Pb₅C₂Ge₃ (R3m, rhombohedral) was studied in PET-OMAD-S (machine-learned potential), where its volume equals 26.0 Å³/atom.
Ag₂P₂S₇ (C2/m, monoclinic) was studied in r2SCAN, where its volume equals 22.7 Å³/atom.
Within HSE06, Ba₂GaSbO₆ (Fm3̄m, cubic) is found to have a volume of 13.0 Å³/atom.
Experimentally, Cr3Ir (Pm-3n) has a volume of 12.85 Å³/atom (diffraction). Within r2SCAN, Cr₃Ir (Pm3̄n, cubic) is found to have a volume of 12.2 Å³/atom.
Within r²SCAN+rVV10, WMo₂S₂Se₂Te₂ (P3m1, trigonal) (P3m1 chemical order, 8% hetero-pairs) is found to have a volume of 21.9 Å³/atom.
Within LDA, TaCoGe₂ (P4/nmm, tetragonal) is found to have a volume of 14.1 Å³/atom.
InGa₂ (I4/mmm, tetragonal) (+2% (001) biaxial strain) was studied in HSE12s (remark: doubtful: the k-mesh, or the interpolation on it, may be too coarse), where its volume equals 22.0 Å³/atom.
Within PET-OMAD-S (machine-learned potential), Pt₂CoPdNi₄Si₄ (Amm2, orthorhombic) is found to have a volume of 12.1 Å³/atom.
InTe₂ (P3̄m1, trigonal) (+0.5% (101̄0) biaxial strain) was studied in LDA, where its volume equals 28.8 Å³/atom.
Within PBEsol, SrMnIn3 (Pm-3m) (+1% uniaxial strain along [001]) is found to have a volume of 26.0 Å³/atom.
Measurements on CoGa (Pm-3m) at ambient pressure find a volume of 11.92 Å³/atom (diffraction). B2 CoGa (Pm3̄m, cubic) (under 10 GPa pressure) was studied in PBEsol, where its volume equals 10.9 Å³/atom.
SbS₃ (Cmcm, orthorhombic) was studied in r²SCAN+D3(BJ), where its volume equals 21.8 Å³/atom.
As measured, TiLaO3 (Pm-3m) has a volume of 12.05 Å³/atom (diffraction). Within PBEsol, cubic perovskite TiLaO₃ is found to have a volume of 11.9 Å³/atom.
ThCuPO (P4/nmm, tetragonal) was studied in MACE-MPA-0 (machine-learned potential), where its volume equals 15.8 Å³/atom.
In₄Cd₃ (R3̄m, rhombohedral) (under 3 GPa pressure) was studied in r2SCAN, where its volume equals 23.6 Å³/atom.
CaAg₆Ge₂ (P4/mmm, tetragonal) was studied in HSE06, where its volume equals 19.5 Å³/atom.